La3FeAl2O9 [Cmmm], +1.6% uniaxial strain along [010] by PET-OMat-S (machine-learned potential) → average volume per atom 11.3 Å³/atom
rhombohedral Sn4CdSe2Te3 [R3m, rhombohedral] by PBEsol → average volume per atom 28.3 Å³/atom
orthorhombic Ba2VO3H [Immm, orthorhombic], at 12 GPa by r2SCAN+rVV10 → average volume per atom 13.4 Å³/atom
monoclinic C6H4BBrO2 [C2/c, monoclinic] by HSE06+D3 → average volume per atom 12.2 Å³/atom [experiment: volume 12.09 Å³/atom (120 K, diffraction)]
wurtzite AlP, biaxially strained by -0.75% in the (0001) plane by GFN1-xTB (tight binding) → average volume per atom 21.3 Å³/atom
orthorhombic Hf2TiN [Cmmm, orthorhombic] by PET-MAD-S 1.6 (machine-learned potential) → average volume per atom 16.3 Å³/atom
tetragonal Zr2TiAg3 [P4/mmm, tetragonal] by PBEsol → average volume per atom 18.1 Å³/atom
monoclinic C2H4N2S2 [P21/c, monoclinic] by r2SCAN+D4 → average volume per atom 12.3 Å³/atom
orthorhombic SnGeCSi5 [P222, orthorhombic], uniaxially strained by -3% along [001] by r2SCAN → average volume per atom 18.7 Å³/atom
Heusler Co2MnGa by r2SCAN → average volume per atom 11.4 Å³/atom
orthorhombic UCo2Si2 [Fmmm, orthorhombic] by MACE-MPA-0 (machine-learned potential) → average volume per atom 14.6 Å³/atom
orthorhombic Nb5Pb [Cmmm, orthorhombic] by PBEsol → average volume per atom 18.4 Å³/atom